Simulation summary

At the DFT-r2SCAN level, YNiSb (P63/mmc) (on the lattice of YNiAs) shows a minimum optical phonon frequency ω_min at the Γ point (imaginary modes negative) of -91.89 cm⁻¹.
At the DFT-PBEsol level, In3Al2P4As (R3m) (remark: without LO-TO splitting) shows a top zone-centre optical mode of 437 cm⁻¹.
At the DFT-PBEsol level, the Mg-Ir-Pt-In compound Mg4IrPtIn2 (P-6m2, #187) shows a compression modulus of 92 GPa.
According to DFT-PBEsol, Y2Rh3Ge (R-3m) has a phonon-limited in-plane resistivity ρab at 300 K of 39.68 μΩ·cm, a phonon-limited resistivity along the c axis at 300 K of 15.43 μΩ·cm, an electron-phonon mass enhancement parameter λ of 0.444 and a mean free path le of conduction electrons at 300 K of 5.668 nm.
At the WC+SOC level, the Hf-Ta-In-Al compound HfTaInAl (P4mm, #99) shows a density of states within about 0.2 eV of the Fermi energy of 0.505 states/eV per atom.
At the DFT-r2SCAN level, La2AlTe (lanthanum aluminum telluride) (Cmcm, #63) shows a density of states within about 0.2 eV of the Fermi energy of 0.690 states/eV per atom.
According to DFT-PBEsol, ZnTe (F-43m) (+0.75% biaxial strain in the (111) plane) has a ΔE vs. the undeformed cell of 0.880 meV/atom and a mean in-plane normal stress in the tension-positive convention of 0.762 GPa.
According to PET-OMat-S (machine-learned potential), InGa2NSb2 (Cm) has a formation energy of 0.05 eV/atom.
According to DFT-PBEsol, ordered LaAu2Zn0.5Cd1.5 (C222, #21) has a cell volume per atom of 22.1 Å3/atom.
At the DFT-HSE06 level, Li2RaGeSe4 (I-42m, #121) ((001) biaxial strain, ε = +1.6%) (remark: without LO-TO splitting) shows a top zone-centre optical mode of 286 cm⁻¹.
According to r²SCAN-L, Cs2H4AsP (Imm2, #44) has a CBM effective mass of 0.98 m_e.
According to r²SCAN+D3(BJ), baddeleyite-type NbNO (P21/c) (+1.5% biaxial strain in the (010) plane, other dimensions held) (remark: without LO-TO splitting) has a top zone-centre optical mode of 796 cm⁻¹.
According to AM05, BaCuGe3 (barium copper germanide) (I4mm, #107) has a density of states within about 0.2 eV of the Fermi energy of 0.207 states/eV per atom.
As measured, AlN (P63mc) has a volume of 10.43 Å³/atom (diffraction). According to DFT (LDA), wurtzite aluminum nitride (P6_3mc, #186) has a cell volume per atom of 10.2 Å3/atom.
According to PET-OMAD-S (machine-learned potential), InScO3 (indium scandium oxide) (P6_3/mmc, #194) has a Voigt–Reuss–Hill shear modulus of 61.82 GPa, a Hill-averaged Young's modulus of 164.2 GPa, a c11 of 260.8 GPa, a c12 of 165.1 GPa, a c13 of 87.33 GPa and a c33 of 247.0 GPa.
At the DFT-PBEsol level, ordered Ba0.5Sr0.5Te (R3m, #160) shows a minimum optical phonon frequency ω_min at the Γ point (imaginary modes negative) of 74.98 cm⁻¹, an average ε∞ of 6.173, a long-wavelength index of refraction (isotropic average) of 2.485 and a linear birefringence (e-ray index minus o-ray index) of 0.143.
According to PBE0-1/3, tetragonal SiS2 (I-42d) has a calculated electronic band gap of 5.55 eV.
According to DFT-PBEsol, Ba2ScAsS2O4 (I4/mmm, #139) (remark: doubtful: the cell and its end members may not have kept one structure) has an energy of mixing ΔE_mix (reference states: Ba2ScAsO6 and Ba2ScAsS6, both in space group Fm-3m) of 245.0 meV/atom.
At the PET-OMAD-S (machine-learned potential) level, PbCd4Se5 (lead cadmium selenide) (I-4, #82) shows a formation energy of -0.50 eV/atom.
According to DFT (LDA), CaLaPd2As2 (calcium lanthanum palladium arsenide) (P-3m1, #164) (ε_[11-20] = +1.2%, uniaxial) has a density of states within about 0.2 eV of the Fermi energy of 0.331 states/eV per atom.
At the DFT-r2SCAN level, ordered AgGaSe0.5S0.5Te (C2, #5) ((001) biaxial strain, ε = +0.5%) shows a minimum optical phonon frequency ω_min at the Γ point (imaginary modes negative) of 25.82 cm⁻¹.
According to DFT-HSE06, the Mn-Rh-Pt-Ga compound MnRhPtGa (F-43m, #216) (lattice parameters set to MnRhPtAl values) has a magnetization M of 1.28 μB/atom.
At the DFT-r2SCAN level, ordered Sc0.8Ga0.2N (Immm, #71) shows a mh* (harmonic average over directions) of 0.425 m_e.
At the BEEF-vdW level, the La-Pd-Zn-Al compound LaPdZn2Al (Imm2, #44) shows a cell volume per atom of 20.4 Å3/atom.